DFT results

SevenNet-0 (machine-learned potential) run on Tl2Li2SeTe (P4mm) (remark: without LO-TO splitting) finished: top optical phonon = 271 cm⁻¹
MACE-MPA-0 (machine-learned potential) run on SrOs2O6 (#193) (remark: without LO-TO splitting) finished: top optical phonon = 565 cm⁻¹
PET-MAD-S 1.6 (machine-learned potential) run on MgAgAlTe3 (#8) (remark: without LO-TO splitting) finished: top optical phonon = 327 cm⁻¹
PET-OMat-S (machine-learned potential) run on PtCuAl6 (P-6m2) (remark: without LO-TO splitting) finished: top optical phonon = 354 cm⁻¹
PBEsol run on Ag3In5 (#47) (remark: without LO-TO splitting) finished: top optical phonon = 137 cm⁻¹
PET-OMat-S (machine-learned potential) run on Ru3Cu2Si5 (#166) (remark: without LO-TO splitting) finished: top optical phonon = 317 cm⁻¹
PBEsol run on Zr2Co2Ag (#127) (remark: without LO-TO splitting) finished: top optical phonon = 229 cm⁻¹
PET-OMat-S (machine-learned potential) run on Ca3CoO (Pm-3m) (remark: without LO-TO splitting) finished: top optical phonon = 279 cm⁻¹
PBEsol run on Ti4AuIn3 (#123) (remark: without LO-TO splitting) finished: top optical phonon = 240 cm⁻¹
PBEsol run on ScY2Ga2N5 (Imm2) (remark: without LO-TO splitting) finished: top optical phonon = 652 cm⁻¹
PBEsol run on PdFe8Pt3 (#10) (remark: without LO-TO splitting) finished: top optical phonon = 277 cm⁻¹
PET-OMAD-S (machine-learned potential) run on Zr6SiP2 (#189) (remark: without LO-TO splitting) finished: top optical phonon = 435 cm⁻¹
SevenNet-l3i5 (machine-learned potential) run on ordered Pb2ZnS1.5Se1.5 (#12) (remark: without LO-TO splitting) finished: top optical phonon = 237 cm⁻¹
PET-OMat-S+D3(BJ) (machine-learned potential) run on C5H5NS3 (#2) (remark: without LO-TO splitting) finished: top optical phonon = 3100 cm⁻¹
MACE-MPA-0 (machine-learned potential) run on La3Se2S (Immm) (remark: without LO-TO splitting) finished: top optical phonon = 230 cm⁻¹
EAM (force field) run on Ta3TiW2Pt2 (#107) (remark: without LO-TO splitting) finished: top optical phonon = 232 cm⁻¹
SevenNet-0 (machine-learned potential) run on K2IrCl2Br4 (I4/mmm) (remark: without LO-TO splitting) finished: top optical phonon = 297 cm⁻¹
PET-OMat-S (machine-learned potential) run on WS2, sheet, -1% biaxial strain in its plane (remark: without LO-TO splitting) finished: top optical phonon = 430 cm⁻¹
r2SCAN+D3(BJ) run on CO2 (#62), at 1 GPa (remark: without LO-TO splitting) finished: top optical phonon = 2423 cm⁻¹ [expt.: CO2 (alpha-CO2 (cubic), Pa-3): highest zone-centre phonon = 2344 cm⁻¹ (film, 65 K, infrared transmission spectroscopy)]
MACE-MPA-0 (machine-learned potential) run on SrLi6Zn4 (P-6m2) (remark: without LO-TO splitting) finished: top optical phonon = 334 cm⁻¹
PBEsol run on UBi2O6 (#164), +1.5% biaxial strain in the (0001) plane, other dimensions held (remark: without LO-TO splitting) finished: top optical phonon = 627 cm⁻¹
PBEsol run on CaMgSb2 (#139) (remark: without LO-TO splitting) finished: top optical phonon = 280 cm⁻¹
PBEsol run on CaB4O7 (Cmcm) (remark: without LO-TO splitting) finished: top optical phonon = 1220 cm⁻¹
LDA run on MnFeHfGe2 (#119) (remark: without LO-TO splitting) finished: top optical phonon = 324 cm⁻¹
PET-OMat-S (machine-learned potential) run on Fe3Ni7 (C2/m) (remark: without LO-TO splitting) finished: top optical phonon = 277 cm⁻¹
MACE-MPA-0 (machine-learned potential) run on Zn3Y2O6 (#160) (remark: without LO-TO splitting) finished: top optical phonon = 637 cm⁻¹
PET-OMat-S (machine-learned potential) run on NbCo2Ir (Fm-3m) (remark: without LO-TO splitting) finished: top optical phonon = 146 cm⁻¹
MACE-MPA-0 (machine-learned potential) run on SrLaSn4 (#10) (remark: without LO-TO splitting) finished: top optical phonon = 140 cm⁻¹
SevenNet-0 (machine-learned potential) run on CuAlGaTe4 (#16) (remark: without LO-TO splitting) finished: top optical phonon = 290 cm⁻¹
MACE-MPA-0 (machine-learned potential) run on WTa5Ti2 (#115) (remark: without LO-TO splitting) finished: top optical phonon = 204 cm⁻¹
PBEsol run on Mg3TaAu4 (#123) (remark: without LO-TO splitting) finished: top optical phonon = 264 cm⁻¹
PBEsol run on HfMnPtRh (F-43m) (remark: without LO-TO splitting) finished: top optical phonon = 193 cm⁻¹